DFT results

We ran TPSSh on As$_4$BeCdSi$_2$ in #82 (uniaxially strained by -1.5% along [001]) and found that its calculated smallest direct gap is 1.780 eV, its E(ε) − E(0) is 1.207 meV/atom and its applied uniaxial stress (σ > 0 for tension) is -1.151 GPa.

When scandium bromide in #221 is calculated with DFT (r2SCAN), the calculated smallest direct gap is 2.865 eV. Experimentally, ScBr3 (R-3) has an optical gap of 3.5 eV (p to d band edge, approximate, optical absorption).

When ordered Fr$_3$SeI$_{0.5}$Br$_{0.5}$ in #187 (+1% (0001) biaxial strain) is calculated with DD-r2SCANH, the calculated smallest direct gap is 3.218 eV.

We ran hybrid DFT (HSE06) on CdCs$_2$S$_2$ in #72 (+0.8% (010) biaxial strain) and found that its calculated smallest direct gap is 3.273 eV.

When selenium disulfide in #1 is calculated with rSCAN, the calculated smallest direct gap is 2.478 eV.

We ran PBEsol0 on Sc2S2Te in Immm (+3% biaxial strain in the (100) plane) and found that its calculated smallest direct gap is 2.771 eV.

When antifluorite lithium oxide (uniaxially strained by -1% along [001]) is calculated with DFT (PBEsol), the calculated smallest direct gap is 5.368 eV.

When Al$_4$AsNP$_2$ in #115 (keeping the Ga$_4$NP$_2$As lattice) is calculated with GW (G0W0 from r2SCAN), the calculated smallest direct gap is 1.826 eV.

We ran GW (G0W0 from PBE) on N$_2$SrZr in #129 (keeping the SrTiN$_2$ lattice) and found that its calculated smallest direct gap is 1.912 eV.

When GaAl2N3 in I-4m2 (-1% biaxial strain in the (001) plane) is calculated with DFT (PBEsol), the calculated smallest direct gap is 3.200 eV. In experiments on GaAl2N3 (alloy, P63mc), the band gap is 4.87 eV (film, optical transmittance and reflectance).

When Al5As4Sb in I-4m2 is calculated with hybrid DFT (HSE06), the calculated smallest direct gap is 1.851 eV.

We ran hybrid DFT (HSE06) on Pb$_3$SnTe$_4$ in #65 and found that its calculated smallest direct gap is 0.617 eV.

We ran HISS on ordered Zn$_{0.2}$Hg$_{0.8}$S$_{0.2}$Se$_{0.8}$ in #44 and found that its calculated smallest direct gap is 0.575 eV and its harmonic mean of the directional hole effective masses is 0.142 m_e.

When tetragonal SrHfO3 in I4/mcm (+4.5% biaxial strain in the (100) plane) is calculated with hybrid DFT (HSE06), the calculated smallest direct gap is 5.098 eV. In experiments on SrHfO3 (Pnma), the band gap is 6.1 eV (film, spectroscopic ellipsometry).

When Ga4GeAs2Se in I-42m is calculated with PBEsol0, the calculated smallest direct gap is 1.970 eV.

We ran hybrid DFT (HSE06) on AlLaLi$_2$O$_4$ in #121 (+2.4% (110) biaxial strain) and found that its calculated smallest direct gap is 6.596 eV.